{"compound": "hexagonal RbNiF3", "method": "r²SCAN", "net magnetic moment μ [Bohr magnetons per atom]": 0.00, "experiment": "saturation moment per atom = 0.152 μB (6H)"}
{"compound": "4H-SiC", "system": "started as P63mc", "method": "r²SCAN", "V/N [Å³/atom]": 10.3, "experiment": "SiC (27-layer polytype, R3m): volume = 10.34 Å³/atom (diffraction)"}
{"compound": "Na2ZnVO4", "space_group": "P-6m2", "method": "GGA-PBE", "density of states within about 0.2 eV of the Fermi energy [states/eV per atom]": 0.159}
{"compound": "yttrium indium aluminum nitride YInAlN3", "space_group": "P3m1, #156", "method": "optB88-vdW", "elastic stiffness c33 [GPa]": 361.2, "elastic stiffness c44 [GPa]": 72.85}